DFT results

| crystal | system | measured | method | electron affinity [eV] |
|---|---|---|---|---|
| monoclinic Ga2O3 | (100) surface, 6.0-Å-thick slab | electron affinity = 4 eV (single crystal, (100) face, photoemission spectroscopy) | DFT (PBE) | 4.82 |